Computed values

We ran DFT (PBEsol) on the (10-10) surface of Mg2CdO3 in P-3m1 (8.1 Å film) and found that its E_vac − EF is 3.44 eV. We ran DFT (PBE) on a (001)-oriented surface of NiCoAs2 in Pnnm, No. 58 (7.2 Å film) and found that its E_vac − EF is 4.96 eV. We ran DFT (PBE) on the (100) surface of PtNiSi2 in Pmn21 (3.5 Å film) and found that its E_vac − EF is 4.56 eV. When neutral antisite Sb on the Ge sublattice in a sheet of GeSb2Se2Te2 (28-atom cell) is calculated with DFT (PBE) (remark: doubtful), the E_vac − EF is 3.99 eV. When a (110) slab of CdScMgSr (about 8 Å thick, with Ba for the outermost Sr) is calculated with DFT-LDA, the E_vac − EF is 3.04 eV. When a (110)-oriented surface of bcc indium metal (13.1 Å film) is calculated with DFT-LDA, the E_vac − EF is 3.91 eV. In experiments on In (tetragonal, I4/mmm), the work function is 4.12 eV. When the (001) surface of Ru in Fm-3m (16.9 Å film) is calculated with DFT (PBEsol), the E_vac − EF is 5.00 eV. In the lab, Ru (P63/mmc) shows a work function of 5.52 eV ((001) face). When the (010) surface of MnP-type PdSi in Pnma (8.7 Å film) is calculated with DFT (PBEsol), the E_vac − EF is 4.75 eV. We ran r2SCAN meta-GGA on a (100)-oriented surface of FeCo in Cmmm, No. 65 (4.2 Å film) and found that its E_vac − EF is 3.73 eV. When a (001)-oriented surface of Sn2Ni3Sb2 in C2/m, No. 12 (10.1 Å film) is calculated with DFT (PBEsol), the E_vac − EF is 4.24 eV. We ran DFT (PBEsol) on a (0001)-oriented surface of trigonal tellurium (4.0 Å film) and found that its E_vac − EF is 4.16 eV. As measured, Te (hexagonal, P3121) has a work function of 4.95 eV. When a (111)-oriented surface of trinickel silicide in Pm-3m, No. 221 (4.0 Å film) is calculated with RPBE, the E_vac − EF is 4.66 eV. When a (100) slab of SnMg (about 11 Å thick (on the ordered crystal's own axes)) is calculated with PBEsol+D3(BJ), the E_vac − EF is 3.83 eV. We ran HSE06 hybrid DFT on a 2D sheet of carbon (remark: doubtful) and found that its E_vac − EF is 4.27 eV. We ran DFT-LDA on a sheet of MoSTe in P63mc (2 layers) and found that its E_vac − EF is 3.51 eV. When a 2D sheet of vanadium(IV) selenide is calculated with PW91 (remark: doubtful), the E_vac − EF is 5.19 eV. We ran PBE+D4 on a (0001)-oriented surface of rhombohedral elemental antimony in R-3m, No. 166 (7.4 Å film) and found that its E_vac − EF is 4.33 eV. Measurements on Sb (A7, R-3m) find a work function of 4.56 eV (photoelectric). We ran optB86b-vdW on a (100)-oriented surface of HfCo2Si2 in I4/mmm, No. 139 (5.6 Å film) and found that its E_vac − EF is 4.70 eV. We ran DFT (PBE) on a (100)-oriented surface of Pt3Ti3Ge2Si in I-4m2, No. 119 (6.3 Å film) and found that its E_vac − EF is 4.30 eV. When a (111)-oriented surface of palladium (4.5 Å film) is calculated with DFT (PBE), the E_vac − EF is 5.24 eV. In the lab, it shows a work function of 5.55 eV ((111) face). We ran DFT-LDA on a (10-10) slab of zirconium(III) nitride (about 8 Å thick, with Hf for the outermost Zr) and found that its E_vac − EF is 3.87 eV. We ran DFT (PBEsol) on a (11-20)-oriented surface of B2NP in R3m, No. 160 (4.3 Å film) and found that its E_vac − EF is 5.53 eV. When a 2D sheet of ordered W0.5Mo0.5STe in Cm, No. 8 (3 layers) is calculated with DFT-LDA (remark: doubtful), the E_vac − EF is 3.49 eV. When a (100)-oriented surface of InCo2Sb in P21, No. 4 (9.9 Å film) is calculated with DFT (PBEsol), the E_vac − EF is 4.22 eV.